PBEsol run on In5AsAlP7 (R3m), -3% biaxial strain in the (0001) plane finished: average volume per atom = 23.2 Å^3/atom
PET-OMat-S (machine-learned potential) run on Ti2Mo5Co (Pmmm, no. 47) finished: average volume per atom = 15.2 Å^3/atom
EAM (force field) run on Ni7Pd2 (P-31m, no. 162) finished: average volume per atom = 11.9 Å^3/atom
rev-vdW-DF2 run on Sr2NiO2Br2 (I4/mmm, no. 139), AFM stacking of FM (101) layers finished: average volume per atom = 19.6 Å^3/atom
HSE06 run on fergusonite LuNbO4 (C2/c, no. 15), ε_[010] = +1%, uniaxial finished: average volume per atom = 12.0 Å^3/atom
rev-vdW-DF2 run on CrP2Se6 (R3, no. 146), under biaxial strain of -3% in the (0001) plane finished: average volume per atom = 23.0 Å^3/atom
PBEsol run on davemaoite (CaSiO3) (Pm-3m, no. 221) finished: average volume per atom = 9.1 Å^3/atom [lab value: CaSiO3 (P-1): volume 13.26 Å³/atom (diffraction)]
LDA run on Cs2InCl5 (P4/mmm, no. 123) finished: average volume per atom = 32.1 Å^3/atom